Calculations on monoclinic KNaMnSb [No. 11] with PBE yield a maximum site-projected spin moment of 3.660 Bohr magnetons. Calculations on tetragonal EuGaAl$_3$ [No. 119] (-2% biaxial strain parallel to (001)) with PBEsol yield a maximum site-projected spin moment of 6.538 Bohr magnetons, a strain-induced change in total energy of 4.557 meV atom⁻¹ and an avg. in-plane stress (+ = tension) of -1.697 GPa. With PBE+U, we obtain for orthorhombic BaVF$_5$ [No. 51] a maximum site-projected spin moment of 1.900 Bohr magnetons. With PW91, we obtain for tetragonal Pd$_4$FePt$_3$ [No. 139] (in the unit cell of Ni$_4$FePt$_3$) a maximum site-projected spin moment of 3.147 Bohr magnetons. With r2SCAN, we obtain for tetragonal K$_2$La$_2$Mn$_3$O$_{10}$ [No. 139] a maximum site-projected spin moment of 2.960 Bohr magnetons. With LDA, we obtain for orthorhombic CuAlSn$_2$O$_6$ [No. 25] a maximum site-projected spin moment of 0.034 Bohr magnetons. Calculations on an atomically thin sheet of iron(II) bromide with HSE03 yield a maximum site-projected spin moment of 3.635 Bohr magnetons. With r2SCAN, we obtain for CuNi2P2O8 [P21/c] a maximum site-projected spin moment of 1.700 Bohr magnetons. Calculations on triclinic CuNiRh$_2$F$_{12}$ [No. 2] with HSEsol yield a maximum site-projected spin moment of 1.759 Bohr magnetons. With HSE06, we obtain for spinel cobalt(II,III) oxide a maximum site-projected spin moment of 2.652 Bohr magnetons. Measurements on Co3O4 (Fd-3m) find an ordered moment of 3.26 μB (for Co²⁺ on the tetrahedral site, at 4.2 K, by neutron diffraction). Calculations on rhombohedral ordered MnS$_{0.5}$Se$_{0.5}$ [No. 166] (+4.5% biaxial strain parallel to (0001)) with PBE yield a maximum site-projected spin moment of 4.178 Bohr magnetons, a strain-induced change in total energy of 27.45 meV atom⁻¹ and an avg. in-plane stress (+ = tension) of 5.221 GPa. Calculations on monoclinic Sr$_3$V$_2$ReO$_9$ [No. 5] with PBE+U yield a maximum site-projected spin moment of 1.700 Bohr magnetons. Calculations on beta-MnAu (+1.5% biaxial strain parallel to (111)) with AM05 (remark: doubtful: differences from other cells or methods may come from unequal k-meshes, smearings or other settings) yield a maximum site-projected spin moment of 3.929 Bohr magnetons. Measurements on unstrained MnAu (body-centred tetragonal, c/a < 1, P4/mmm) find an ordered moment of 4.2 μB (for Mn). Calculations on hexagonal manganese sulfide [No. 194] with LDA yield a maximum site-projected spin moment of 3.553 Bohr magnetons. When MnS (α, Fm-3m) is measured, the ordered moment is 5 μB (for Mn, low temperature, neutron diffraction). Calculations on rhombohedral CuGaCr$_2$Se$_6$ [No. 146] ([0001] axis strained uniaxially by +1%) with HSEsol yield a maximum site-projected spin moment of 3.079 Bohr magnetons. With PBE, we obtain for orthorhombic Hf$_2$MnGa$_3$ [No. 57] a maximum site-projected spin moment of 2.960 Bohr magnetons. With PW91, we obtain for Sr2LaRuO6 [R-3] (remark: not the ground state) a maximum site-projected spin moment of 1.982 Bohr magnetons. Calculations on calcite-type chromium borate (ferromagnetic order) with PBEsol yield a maximum site-projected spin moment of 2.421 Bohr magnetons. Calculations on Na2Mn3Ge5O14 [P-1] with r2SCAN yield a maximum site-projected spin moment of 4.510 Bohr magnetons. With PBE+U, we obtain for YFeTeO6 [P-31c] a maximum site-projected spin moment of 4.300 Bohr magnetons. With PBE+U, we obtain for hexagonal Mg$_2$EuCo$_9$ [No. 194] a maximum site-projected spin moment of 6.690 Bohr magnetons. Calculations on V9FeO15F5 [Amm2] with PBE+U yield a maximum site-projected spin moment of 4.310 Bohr magnetons. With r2SCAN, we obtain for tetragonal K$_3$VF$_7$ [No. 127] a maximum site-projected spin moment of 0.960 Bohr magnetons. With PBEsol, we obtain for LiFeS2 [C2/m] (+3% biaxial strain in the (001) plane) a maximum site-projected spin moment of 0.931 Bohr magnetons and an avg. in-plane stress (+ = tension) of 6.165 GPa. With r2SCAN, we obtain for tetragonal Nd$_2$FeO$_4$ [No. 139] a maximum site-projected spin moment of 3.067 Bohr magnetons. With r2SCAN, we obtain for orthorhombic ZrCr$_3$N$_4$ [No. 65] a maximum site-projected spin moment of 2.853 Bohr magnetons. With PBEsol+U, we obtain for Co2WMoO8 [P2] (-3.6% uniaxial strain along [100]) a maximum site-projected spin moment of 2.683 Bohr magnetons. With PBE+U, we obtain for tetragonal Hg$_2$Co$_2$OF$_6$ [No. 141] a maximum site-projected spin moment of 2.790 Bohr magnetons. Calculations on Sc2Os3Co2C4 [Pbam] with PBE yield a maximum site-projected spin moment of 0.000 Bohr magnetons. Calculations on hexagonal EuCo$_3$Ga$_2$ [No. 191] with PBE+U yield a maximum site-projected spin moment of 6.730 Bohr magnetons. Calculations on triclinic HFeO$_2$ [No. 2] (P = 2 GPa) with PBEsol+U yield a maximum site-projected spin moment of 4.203 Bohr magnetons. In the lab, HFeO2 (α (goethite), Pnma) at ambient pressure shows an ordered moment of 4 μB (for Fe). With PBE+U, we obtain for rhombohedral RuBiFe$_2$O$_6$ [No. 146] a maximum site-projected spin moment of 4.085 Bohr magnetons.